We ran r2SCAN+D3(BJ)-ATM on VLiSe3 in #8 (remark: doubtful) and found that its low-frequency dielectric constant is 10.2.
When ordered Pb2CdSe2.5Te0.5 in #164 ((0001) biaxial strain, ε_∥ = +1.5%, ε_⊥ = 0) is calculated with PET-MAD-S 1.6 (machine-learned potential), the wavenumber of the lowest-lying optical phonon at the Brillouin zone centre (negative if imaginary) is 17.97 1/cm.
When K2PtTe2 in Cmc21 is calculated with TM, the calculated E_g (direct) is 1.440 eV.
When hexagonal VB2 (ε_[0001] = +1.5%, uniaxial) is calculated with MACE-MPA-0 (machine-learned potential) (remark: without LO-TO splitting), the top zone-centre optical mode is 900 1/cm.
When BeMgGe2P4 in #82 ((001)-plane biaxial strain: -3.6%) is calculated with HSE06, the calculated E_g (direct) is 2.070 eV, the total energy per atom referenced to zero strain is 22.24 meV/atom and the direction-averaged in-plane stress σ_ip (positive for tension) is -5.279 GPa.
When In2AgLiSe3S in #1 is calculated with PBEsol, the volume is 25.6 Å^3/atom.
When BaSBr in Immm is calculated with PBEsol, the wavenumber of the lowest-lying optical phonon at the Brillouin zone centre (negative if imaginary) is 49.70 1/cm, the orientationally averaged electronic relative permittivity ε_r,∞ is 3.694, the Tr(κ_L)/3 at 300 K is 2.015 W/(m K), the lattice thermal conductivity (κ_xx + κ_yy + κ_zz)/3 at 300 K with one isotope per element is 2.021 W/(m K) and the zero-frequency electronic refractive index (directional average) is 1.922.
We ran AM05 on AgPt2Ta in #139 and found that its density of electronic states g(E) within roughly 0.2 eV on either side of the Fermi level is 0.481 states/eV per atom and its mean magnitude of the group velocity on the Fermi surface is 3.046 10⁵ m/s.
When In2AlGaP2Sb2 in Pm is calculated with PBEsol0+SOC, the volume is 26.3 Å^3/atom.
We ran r2SCAN on Al3CuLa3Si2 in #189 and found that its volume is 22.2 Å^3/atom.
When epsilon-InSe (ε_[11-20] = +1.5%, uniaxial) is calculated with vdW-DF3-opt2 (remark: without LO-TO splitting), the top zone-centre optical mode is 217 1/cm. Measurements on unstrained InSe (P-6m2) find a highest zone-centre phonon of 226 cm⁻¹ (Raman scattering).
We ran rMS-RPBEl on TaSbO5 in #129 and found that its CBM effective mass is 0.42 m_e.
We ran SevenNet-l3i5 (machine-learned potential) on Co4Al4Si3Ge in I4mm and found that its v_t (polycrystal) is 2.486 km/s and its Debye temperature Θ_D from the average sound velocity is 350.5 K.
We ran LDA on Hg3SSe2 in #156 (ε_[11-20] = -1.6%, uniaxial) and found that its total energy per atom referenced to zero strain is 0.814 meV/atom and its uniaxial normal stress (compression negative) is -0.639 GPa.
When rock-salt InN in Fm-3m (+4.5% shear strain between [110] and [001]) is calculated with HSE12+SOC, the calculated band gap is 1.35 eV. As measured, unstrained InN (P63mc) has a band gap of 0.7 eV (approximate).
We ran HSE06 on Ti2Zn2Sn in Cmmm and found that its volume is 16.6 Å^3/atom.